Ga substituting for Zn in Mg2Zn2S3Te (Amm2) (1 in 8) was studied in PBE, where its lattice constant a equals 4.084 Å, its lattice constant b equals 8.198 Å, its lattice constant c equals 11.59 Å, its mean distance from the doped site to its 4 nearest neighbours equals 2.587 Å and its change in volume per atom equals 1.197 %.

Indium incorporated on the zinc sublattice (In<sub>Zn</sub>) in ZnN<sub>2</sub>O<sub>6</sub> (Pa-3) (on 1 of 4 sublattice sites) was studied in PBEsol, where its lattice constant a equals 7.526 Å, its mean distance from the doped site to its 6 nearest neighbours equals 2.191 Å and its change in volume per atom equals 1.251 %.

Within PBE, ordered Ga<sub>0.5</sub>Al<sub>0.5</sub>As<sub>0.5</sub>Sb<sub>0.5</sub> (P3m1) is found to have a lattice constant a of 4.224 Å and a lattice constant c of 13.89 Å.

Beryllium incorporated on the aluminum sublattice (Be<sub>Al</sub>) (site 2 of 6) in Al<sub>3</sub>PAs<sub>2</sub> (P3m1) (on 1 of 18 sublattice sites) was studied in LDA, where its lattice constant a equals 3.921 Å, its lattice constant c equals 19.23 Å, its mean distance from the doped site to its 4 nearest neighbours equals 2.249 Å and its change in volume per atom equals -1.590 %.

cubic gallium antimonide was studied in PBE, where its lattice constant a equals 6.213 Å, its density equals 5.304 g/cm³, its mean distance to the nearest neighbour equals 2.690 Å and its mean distance from Ga to its 4 nearest neighbours equals 2.690 Å. In the lab, it shows a = 6.095 Å (298 K) and a density of 5.619 g/cm³ (sphalerite).

Within PBE, Mn<sub>2</sub>WB<sub>4</sub> (Immm) is found to have a lattice constant a of 3.015 Å, a lattice constant b of 3.090 Å, a lattice constant c of 12.84 Å, a density of 9.358 g/cm³, a mean distance to the nearest neighbour of 1.968 Å and a shortest distance between two atoms of 1.794 Å.

Se substituting for P in InP (Imm2) (under -1.2% of biaxial strain in the (110) plane, 1 in 16) was studied in PBE, where its lattice constant a equals 4.155 Å, its lattice constant b equals 4.325 Å, its lattice constant c equals 5.876 Å, its mean distance from the doped site to its 4 nearest neighbours equals 2.743 Å and its change in volume per atom equals 1.682 %.

Within PBE, WSiC2 (P3m1) is found to have a lattice constant a of 3.113 Å and a lattice constant c of 11.14 Å.

Within PBE, In<sub>3</sub>Mg (Pm-3m) is found to have a lattice constant a of 4.662 Å, a density of 6.045 g/cm³, a mean distance to the nearest neighbour of 3.296 Å and a shortest distance between two atoms of 3.296 Å. Experimentally, it has a = 4.6 Å (L1_2 (AuCu3 type)).

Within PBEsol, AuRbO (I4/mmm) is found to have a lattice constant a of 9.874 Å, a lattice constant c of 5.800 Å, a density of 7.011 g/cm³, a mean distance to the nearest neighbour of 2.293 Å and a shortest distance between two atoms of 2.026 Å.

Within PBE, CrWO<sub>6</sub> (P4/mmm) (remark: doubtful) is found to have a lattice constant a of 5.266 Å, a lattice constant c of 3.761 Å, a density of 5.285 g/cm³, a mean distance to the nearest neighbour of 1.838 Å and a mean distance from Cr to its 6 nearest neighbours of 1.835 Å.

Within PBEsol, RbH2CdOI3 (Cc) is found to have a lattice constant a of 10.88 Å, a lattice constant b of 10.26 Å and a lattice constant c of 8.556 Å.

ZrSiO4 (Imm2) was studied in PBEsol, where its lattice constant a equals 5.868 Å, its lattice constant b equals 9.994 Å and its lattice constant c equals 9.767 Å.

Sulfur incorporated on the nitrogen sublattice (S<sub>N</sub>) (next to 3 Al and 1 In) in Al<sub>2</sub>In<sub>3</sub>ScN<sub>6</sub> (P3m1) (on 1 of 24 sublattice sites) was studied in PBE, where its lattice constant a equals 3.447 Å, its lattice constant c equals 16.70 Å, its mean distance from the doped site to its 4 nearest neighbours equals 2.417 Å and its change in volume per atom equals 2.796 %.

palladium monosilicide (PdSi) (Pmmn) was studied in PBEsol, where its lattice constant a equals 3.331 Å, its lattice constant b equals 3.352 Å, its lattice constant c equals 5.003 Å, its density equals 7.998 g/cm³, its mean distance to the nearest neighbour equals 2.461 Å and its shortest distance between two atoms equals 2.461 Å. Experimentally, PdSi (MnP type, Pnma) has a density of 7.76 g/cm³.

Rubidium incorporated on the cesium sublattice (Rb<sub>Cs</sub>) in vacancy-ordered double perovskite cesium hexachlorostannate (on 1 of 8 sublattice sites) was studied in PBE, where its lattice constant a equals 10.70 Å, its mean distance from the doped site to its 12 nearest neighbours equals 3.754 Å and its change in volume per atom equals -1.044 %.

Within LDA, ScGaAl2O6 (R3) is found to have a lattice constant a of 4.907 Å, a lattice constant c of 13.36 Å, a density of 4.732 g/cm³, a mean distance to the nearest neighbour of 1.882 Å and a mean distance from Al to its 6 nearest neighbours of 1.906 Å.

Within r²SCAN, silver incorporated on the mercury sublattice (Ag<sub>Hg</sub>) (next to 3 Se and 1 Te) in Hg<sub>2</sub>MgSeTe<sub>2</sub> (P3m1) (dopant: Ag, 12.5%) is found to have a lattice constant a of 4.502 Å, a lattice constant c of 11.04 Å, a mean distance from the doped site to its 4 nearest neighbours of 2.694 Å and a change in volume per atom of -1.443 %.

IrRu<sub>2</sub> (C2/m) was studied in PBE, where its lattice constant a equals 9.867 Å, its lattice constant b equals 2.734 Å, its lattice constant c equals 6.411 Å, its density equals 15.59 g/cm³, its mean distance to the nearest neighbour equals 2.650 Å and its β of the conventional cell equals 103.7 °.

Sn<sub>3</sub>TiS<sub>8</sub> (R-3m) was studied in r²SCAN, where its lattice constant a equals 7.371 Å and its lattice constant c equals 17.48 Å.

NaBiO2 (P21/m) was studied in PBE, where its lattice constant a equals 6.872 Å, its lattice constant b equals 3.453 Å, its lattice constant c equals 6.987 Å, its density equals 5.739 g/cm³, its mean distance to the nearest neighbour equals 2.205 Å and its β of the conventional cell equals 112.9 °.

Co substituting for Ni in TiNiSi2 (Pmmm) (1 in 8) was studied in PBEsol, where its lattice constant a equals 3.499 Å, its lattice constant b equals 3.744 Å, its lattice constant c equals 3.796 Å, its mean distance from the doped site to its 12 nearest neighbours equals 2.584 Å and its change in volume per atom equals 0.040 %.

Within PBE, tantalum incorporated on the titanium sublattice (Ta<sub>Ti</sub>) in ordered TiGa<sub>0.5</sub>Al<sub>0.5</sub> (Pmmm) (25% Ta doping, +1% biaxial strain in the (001) plane ({100} in the parent tetragonal cell)) is found to have a lattice constant a of 2.853 Å, a lattice constant b of 4.070 Å, a lattice constant c of 5.601 Å, a mean distance from the doped site to its 12 nearest neighbours of 2.845 Å and a change in volume per atom of 0.567 %.

Within PBEsol, palladium incorporated on the titanium sublattice (Pd<sub>Ti</sub>) in ordered Hf<sub>0.5</sub>Ti<sub>0.5</sub>O<sub>2</sub> (P2<sub>1</sub>/m) (on 1 of 4 sublattice sites) is found to have a lattice constant a of 6.061 Å, a lattice constant b of 3.904 Å, a lattice constant c of 9.398 Å, a mean distance from the doped site to its 5 nearest neighbours of 1.949 Å and a change in volume per atom of 0.942 %.

CdI2-type platinum diselenide was studied in PBE+D3(BJ), where its lattice constant a equals 3.773 Å, its lattice constant c equals 4.810 Å, its density equals 9.886 g/cm³, its mean distance to the nearest neighbour equals 2.526 Å and its mean spacing of the layers equals 4.810 Å. When PtSe2 (P-3m1) is measured, a = 3.728, c = 5.081 Å (1T) and the density is 9.53 g/cm³.

Within PBE, Sn substituting for Al in GaAlO3 (R-3) (1 in 8) is found to have a lattice constant a of 5.009 Å, a lattice constant c of 13.56 Å, a mean distance from the doped site to its 6 nearest neighbours of 2.139 Å and a change in volume per atom of 4.142 %.

Within rev-vdW-DF2, antimony incorporated on the selenium sublattice (Sb<sub>Se</sub>) (site 2 of 2) in ordered GeS<sub>0.25</sub>Se<sub>0.5</sub>Te<sub>0.25</sub> (Pm) (dopant: Sb, 25%) is found to have a lattice constant a of 4.284 Å, a lattice constant b of 3.946 Å, a lattice constant c of 11.54 Å, a mean distance from the doped site to its 3 nearest neighbours of 2.790 Å and a change in volume per atom of 0.470 %.

Bi substituting for Ti in MgB2TiO6 (R-3) (1 in 4) was studied in PBEsol, where its lattice constant a equals 4.706 Å, its lattice constant c equals 14.84 Å, its mean distance from the doped site to its 6 nearest neighbours equals 2.213 Å and its change in volume per atom equals 4.399 %.

Within PBEsol, In5Sb4Bi (Cm) is found to have a lattice constant a of 8.031 Å, a lattice constant b of 4.643 Å and a lattice constant c of 19.16 Å.

Within PBEsol, fluorine incorporated on the oxygen sublattice (F<sub>O</sub>) (next to 1 Ge and 2 Hf) in hafnium germanate (HfGeO<sub>4</sub>) (Cmmm) (12.5% F-doped, at a (010) biaxial strain of -0.8% (ordered structure's axes)) is found to have a lattice constant a of 6.453 Å, a lattice constant b of 6.639 Å, a lattice constant c of 3.019 Å, a mean distance from the doped site to its 3 nearest neighbours of 2.129 Å and a change in volume per atom of -0.269 %.

Within r2SCAN+D3(BJ), PtSSe (P21/m) is found to have a lattice constant a of 5.215 Å, a lattice constant b of 3.636 Å, a lattice constant c of 6.299 Å, a density of 8.511 g/cm³, a mean distance to the nearest neighbour of 2.425 Å and a β of the conventional cell of 90.27 °.

Within r²SCAN, nitrogen incorporated on the carbon sublattice (N<sub>C</sub>) in 2H-silicon carbide (P6<sub>3</sub>mc) (on 1 of 18 sublattice sites) is found to have a lattice constant a of 3.076 Å, a lattice constant c of 5.025 Å, a mean distance from the doped site to its 4 nearest neighbours of 1.909 Å and a change in volume per atom of -0.361 %.